## Nb3Cr2In in Pmma
DFT (r2SCAN) results
magnetic moment: 0.0 μB per atom

## Y2MgZrO6 in R3
hybrid DFT (HSE06) results
calculated band gap E_g: 6.2 eV

## Mo3V5Zr4 in #187
DFT (PBEsol) results
magnetic moment: 0.0 μB per atom

## Bi3Ni3Ti2 in #2
r2SCAN+rVV10 results
magnetic moment: 0.0 μB per atom

## Ti5Te6 in #163, without spin polarization
r2SCAN+rVV10 results
volume per atom: 23 Å³/atom

## BaMo2O7 in P-1
DFT (r2SCAN) results
volume per atom: 15 Å³/atom

## rocksalt CaS
DFT (r2SCAN) results
volume per atom: 23 Å³/atom
measured: volume 23.03 Å³/atom (diffraction)

## Ga6CdGeAs8 in #111
DFT (r2SCAN) results
magnetic moment: 0.0 μB per atom

## GaFe2La2Ge2Si in #1
DFT (r2SCAN) results
bulk modulus B_0: 91 GPa

## TiGeSb2S6 in #182
optB86b-vdW results
volume per atom: 24 Å³/atom

## Co3Se4 in #64
DFT (r2SCAN) results
density: 7.08 g/cm^3
E_coh: 3.71 eV/atom
density of states at the Fermi energy: 0.493 per eV per atom
measured: Co3Se4 (bornhardtite, Fd-3m): density 6.17 g/cm³

## YSrO2 in #12
DFT (r2SCAN) results
remark: the magnetic order is undecided
magnetic moment: 0.0 μB per atom

## V12Nb4SiB9 in #124, (103) facet
DFT (r2SCAN) results
vacuum work function: 4.2 eV

## GaHf4Sb3 in #146
DFT (r2SCAN) results
density: 11.12 g/cm^3
E_compound − E_competing phases: 91 meV atom⁻¹
E_coh: 5.02 eV/atom
density of states at the Fermi energy: 0.52 per eV per atom

## TlPb2SbO4 in Pmn21
hybrid DFT (HSE06) results
calculated band gap E_g: 2.9 eV

## WIn2N2 in #25
r2SCAN+rVV10 results
density: 9.65 g/cm^3
E_compound − E_competing phases: 43 meV atom⁻¹
E_coh: 4.95 eV/atom
density of states at the Fermi energy: 0.18 per eV per atom

## antiperovskite SnCo3C
DFT (PBEsol) results
volume per atom: 11 Å³/atom

## NaCl-type SrO
DFT (r2SCAN) results
r2SCAN high-frequency relative permittivity: 3.52
measured: electronic permittivity 3.3 (square of refractive index)

## In2AgY2 in #11
DFT (r2SCAN) results
volume per atom: 26 Å³/atom

## BeGaSiP3 in P21
r2SCAN+rVV10 results
density: 3.12 g/cm^3
E_compound − E_competing phases: 24 meV atom⁻¹
E_coh: 4.18 eV/atom

## CrSc3C2N2 in #194, double counting: fixed, bands: r2scan, kelvin: 600
r2SCAN+DMFT at 600 K with a fixed double counting, paramagnetic results
DMFT-calculated electronic gap of the paramagnet: 0.0 eV
DMFT quasiparticle mass enhancement m*/m_b: 1.25
DMFT-calculated electronic heat capacity coefficient per f.u.: 7.8 mJ/(mol K²)
DMFT long-time local moment along one axis in the paramagnetic state, maximum over sites: 0.37 μB
largest instantaneous local magnetic moment along one axis from DMFT: 1.91 μB

## ordered In0.5Al0.5Te in #160
r2SCAN+rVV10 results
bulk modulus B_0: 24 GPa

## Mn2Fe3Ge in P63/mmc, (10-11) surface
DFT (r2SCAN) results
vacuum work function: 3.9 eV

## HfFe2Se4 in #12
r2SCAN+rVV10 results
density: 7.21 g/cm^3
E_compound − E_competing phases: 272 meV atom⁻¹
E_coh: 4.51 eV/atom
density of states at the Fermi energy: 0.30 per eV per atom